DFT results

SbP₃O₄F₄ (#1) / HSE06+D3(BJ) / atomic volume 16 Å³/atom
TaNiSi (#216), at 5 GPa / DFT (r2SCAN) / atomic volume 15 Å³/atom
Ba4YLu3O10 (C2) / r2SCAN+D3(BJ)-ATM / atomic volume 18 Å³/atom
MgCu₂SiS₄ (#121) / DFT (r2SCAN) / atomic volume 19 Å³/atom; vs experimental value: MgCu2SiS4 (Pmn21): volume = 18.83 Å³/atom (293 K, diffraction)
LiFeI₄ (#82) / DFT (r2SCAN) / atomic volume 40 Å³/atom
LaAlSn (#187) / HISS / atomic volume 26 Å³/atom
WRuIr2 (Ama2) / SevenNet-l3i5 (machine-learned potential) / atomic volume 15 Å³/atom
beta-Al₂TiO₅, ε_[010] = -1.2%, uniaxial / DFT (r2SCAN) / atomic volume 10 Å³/atom
MgHfPtZn (#216), at 10 GPa / PBEsol+SOC / atomic volume 16 Å³/atom
PtPdSe₄ (#14), biaxially strained by +3% in the (001) plane / r2SCAN+rVV10 / atomic volume 23 Å³/atom
BaCu₂Ga (#166) / SevenNet-l3i5 (machine-learned potential) / atomic volume 23 Å³/atom
Fr₂NbSeCl₅ (#107) / PET-MAD-S 1.6 (machine-learned potential) / atomic volume 32 Å³/atom
KLi6BiO6 (R-3m) / DFT (PBEsol) / atomic volume 11 Å³/atom; vs experimental value: volume = 10.65 Å³/atom (293 K, diffraction)
LiFeO₆Cl (#149) / r2SCAN+rVV10 / atomic volume 9 Å³/atom
GaSb (#136) / DFT (PBEsol) / atomic volume 30 Å³/atom
BaMgGa (#129) / DFT (PBEsol) / atomic volume 29 Å³/atom
Pb₂ZnSe₃ (#9) / DFT (PBEsol) / atomic volume 28 Å³/atom
TiGeSi₂O₈ (#71), biaxially strained by -1.6% in the (001) plane / MACE-MPA-0 (machine-learned potential) / atomic volume 9 Å³/atom
Zn2Si (Fm-3m), -2% biaxial strain in the (001) plane / hybrid DFT (HSE06) / atomic volume 17 Å³/atom
Sr2Ni3 (P-3m1) / hybrid DFT (HSE06) / atomic volume 25 Å³/atom
Sc₂AgSn (#225) / vdW-DF-cx / atomic volume 21 Å³/atom
Y3Ru2Au (P4/mmm), +1.5% uniaxial strain along [100] / hybrid DFT (HSE06) / atomic volume 21 Å³/atom
RbCaSbBr6 (P312) / optB86b-vdW / atomic volume 37 Å³/atom
BaSrMo₂O₈ (#6), biaxially strained by -1.6% in the (100) plane / DFT (r2SCAN) / atomic volume 16 Å³/atom
Zr2Si (I4/mcm) / MS0 / atomic volume 19 Å³/atom; vs experimental value: volume = 19.39 Å³/atom (diffraction)
Ta₃Mn₃Ir₃Al₂Tl (#44), biaxially strained by -1.5% in the (001) plane / DFT (PBEsol) / atomic volume 14 Å³/atom
KInO₂ (#194), biaxially strained by +1% in the (112̄0) plane / r2SCAN+D4 / atomic volume 15 Å³/atom
Au2MnZrSe4 (Fmm2) / DFT (r2SCAN) / atomic volume 26 Å³/atom
Li₃InMn₄Sn₄ (#107) / DFT (PBEsol) / atomic volume 18 Å³/atom
Hg₅S₂Se₃ (#160) / rev-vdW-DF2 / atomic volume 29 Å³/atom
PbSe₂ (#140) / BEEF-vdW / atomic volume 29 Å³/atom
RbKNb₂O₆ (#107) / DFT (PBEsol) / atomic volume 13 Å³/atom